First-principles data

CdCsNaTe2 [#119] by SCAN+rVV10 → volume 35.6 Å³ per atom
C5Si4Ti [#82], +2.4% equibiaxial strain in (001) by PET-MAD-S 1.6 (machine-learned potential) → volume 11.1 Å³ per atom
chalcopyrite CuInSe2 by PBEsol+D3 → volume 24.1 Å³ per atom [experiment: volume 24.26 Å³/atom (diffraction)]
Bi2Cs2MgSr [#115] by DFT (PBEsol) → volume 42.5 Å³ per atom
GeYZr [#129] by r2SCAN+SOC → volume 23.2 Å³ per atom
CoIrNbRu [#47] by r2SCAN meta-GGA → volume 13.8 Å³ per atom
CaMg3 [#225] by r2SCAN-L → volume 25.1 Å³ per atom
La2P2PdPt [#187] by MS2 → volume 20.8 Å³ per atom
Ge4SSe4Sn [#160], uniaxial strain ε = +1.5% along [1-100] by PET-MAD-S 1.6 (machine-learned potential) → volume 24.2 Å³ per atom
BeS [P-3m1], -1% biaxial strain in the (0001) plane by SevenNet-0+D3(BJ) (machine-learned potential) → volume 15.7 Å³ per atom
MgCd3S3Se [P3m1] by DFT (PBEsol) → volume 25.1 Å³ per atom
CdPd2Zn6 [#189] by MACE-MPA-0 (machine-learned potential) → volume 15.8 Å³ per atom